How well do first-principles methods describe rhombohedral PrAlO3?

Static dielectric constant
- calculated, r2SCAN+rVV10: 22.7
- calculated, B3LYP: 25.7
- calculated, GGA-PBE: 26.7
- calculated, r²SCAN: 23.6
- calculated, GGA-PBEsol: 24.3
- calculated, HSE06+D3: 21.2
- calculated, revPBE+D3: 23.9
- calculated, RPBE: 29.6
- calculated, PBE0: 23.4
- calculated, LDA: 22.8
- calculated, r2SCAN+D4: 23.1
- calculated, HSE: 23.5
- calculated, r2SCAN0: 21.8
- calculated, r2SCAN+D3: 22.8
- lab: 25
- lab: 23.2 (ceramic, at 10 GHz)
- lab: 23 (perovskite, ceramic, at microwave frequency)

Volume
- calculated, vdW-DF3-opt2: 10.77 Å³/atom
- calculated, LDA: 10.38 Å³/atom
- calculated, r2SCAN0: 10.56 Å³/atom
- calculated, GGA-PBE: 11.03 Å³/atom
- calculated, B3LYP: 10.99 Å³/atom
- calculated, GGA-PBEsol: 10.47 Å³/atom
- calculated, HSE: 10.69 Å³/atom
- calculated, r²SCAN: 10.72 Å³/atom
- calculated, PBE0: 10.69 Å³/atom
- calculated, MACE-MPA-0 (machine-learned potential): 10.99 Å³/atom
- calculated, vdW-DF2: 11.5 Å³/atom
- calculated, optB86b-vdW: 10.8 Å³/atom
- calculated, r2SCANh: 10.68 Å³/atom
- calculated, r2SCAN+rVV10: 10.67 Å³/atom
- lab: 10.78 Å³/atom (diffraction)

Lattice constant a
- calculated, HSE: 5.346 Å
- calculated, GGA-PBE: 5.366 Å
- calculated, AM05: 5.345 Å
- calculated, revPBE: 5.436 Å
- calculated, r2SCAN+D4: 5.341 Å
- calculated, LAK: 5.383 Å
- calculated, MS2: 5.334 Å
- calculated, HSE06+D3: 5.297 Å
- calculated, r²SCAN: 5.348 Å
- calculated, r2SCAN+D3: 5.336 Å
- calculated, PBE0: 5.345 Å
- calculated, GGA-PBEsol: 5.316 Å
- calculated, BLYP: 5.454 Å
- calculated, LDA: 5.294 Å
- lab: 5.334 Å (rhombohedral, hexagonal cell)
- lab: 5.35 Å (diffraction)

Lattice constant c
- calculated, optB86b-vdW: 13 Å
- calculated, r²SCAN: 12.98 Å
- calculated, LDA: 12.83 Å
- calculated, GGA-PBE: 13.03 Å
- calculated, BLYP: 13.21 Å
- calculated, r2SCAN+D4: 12.97 Å
- calculated, optB88-vdW: 13.04 Å
- calculated, GGA-PBEsol: 12.85 Å
- calculated, BEEF-vdW: 13.12 Å
- calculated, MS2: 12.94 Å
- calculated, revPBE: 13.17 Å
- calculated, PBE0: 12.96 Å
- calculated, HSE: 12.96 Å
- calculated, PBE+D3: 13 Å
- lab: 13.047 Å (diffraction)
- lab: 12.97 Å (rhombohedral, hexagonal cell)
- lab: 12.984 Å (neutron powder diffraction)